compound & symmetry & system & functional & result & experimental value \\
\hline
sodium lanthanum oxide & #160 & - & GGA-PBEsol & volume 16.8 Å³/atom & - \\
Cu3Au-type Mn$_{3}$Ge & - & (001) biaxial strain, ε = -2% & PBEsol+SOC & density of states within about 0.2 eV of the Fermi level 1.249 states/eV per atom; largest spin moment on one atom 2.291 μB; largest orbital moment on one atom, in size 0.019 μB & unstrained Mn3Ge (Pm-3m): ordered moment = 0.87 μB (powder, for Mn, saturation magnetisation per Mn) \\